Simulation summary

1. SnSSe [C2/m], sheet, 1 layer: HSE06 calculated min. direct gap 1.849 eV
2. Rb2LiRhCl6 [P-3m1], (10-10) surface, 17.9 Å film: r2SCAN calculated min. direct gap 2.091 eV
3. zinc germanium arsenide (ZnGeAs$_2$) [R3m], (11$\bar{2}$0) facet, thickness t = 8.0 Å: PBEsol calculated min. direct gap 0.487 eV; vs expt.: bulk ZnGeAs2 (chalcopyrite, I-42d): band gap 1.15 eV (at Γ)
4. hafnium oxysulfide (HfOS) [P2$_1$3]: HSE06@PBE calculated min. direct gap 4.872 eV
5. boron phosphide (BP) [P6$_3$/mmc], 2D slab, 1-layer slab: HSEsol calculated min. direct gap 1.343 eV; vs expt.: BP (F-43m): smallest direct gap 4.25 eV (film, photo- and electroreflectance)
6. 2H-CuAlO2 [P63/mmc], (11-20) surface, 4.3 Å film: WC calculated min. direct gap 1.429 eV
7. GaAl$_5$P$_2$As$_4$(010) surface [Cm], thickness t = 6.0 Å: HSE06@PBE calculated min. direct gap 1.007 eV
8. In$_5$P$_2$AsSb$_2$(11$\bar{2}$0) surface [R3m], thickness t = 6.5 Å: HSEsol calculated min. direct gap 1.093 eV
9. CuPt-ordered In$_{0.5}$Ga$_{0.5}$P(11$\bar{2}$0) surface [R3m], thickness t = 8.0 Å: HSE06@PBE calculated min. direct gap 2.249 eV; vs expt.: bulk In0.5Ga0.5P (CuPt-ordered, R3m): band gap 1.85 eV (298 K, ordered alloy, smallest gap observed)
10. Sb2SeTe2 [R-3m], sheet, 3 layers: HSEsol calculated min. direct gap 0.581 eV; vs expt.: bulk Sb2SeTe2 (alloy, R-3m): band gap 0.42 eV (98 K, FTIR)
11. indium monosulfide (InS) [P6$_3$/mmc], 2D slab, 1-layer slab: PBE0@PBE calculated min. direct gap 3.428 eV; vs expt.: bulk InS (β, orthorhombic): smallest direct gap 2.58 eV
12. indium monotelluride (InTe) [R3m], 2D slab, 1-layer slab: HSE06@PBE calculated min. direct gap 2.281 eV; vs expt.: InTe (P63/mmc): band gap 2.1 eV (film, 1 layer, scanning tunnelling spectroscopy)
13. barium orthostannate (Ba$_2$SnO$_4$) [I4/mmm], (001) facet, thickness t = 20.2 Å: HSE06@PBE calculated min. direct gap 3.852 eV
14. Ba2AgSb [Fm-3m]: r2SCAN calculated min. direct gap 0.747 eV
15. R-niobium(V) oxide(110) surface [C2/m], thickness t = 11.0 Å: PBE calculated min. direct gap 2.527 eV; vs expt.: bulk Nb2O5 (orthorhombic, Pbam): band gap 3.5 eV
16. wurtzite boron nitride(11$\bar{2}$0) surface, thickness t = 5.1 Å: revPBE calculated min. direct gap 3.977 eV; vs expt.: BN (hexagonal (layered), P63/mmc): smallest direct gap 6.42 eV (film, 300 K, photocurrent excitation spectroscopy)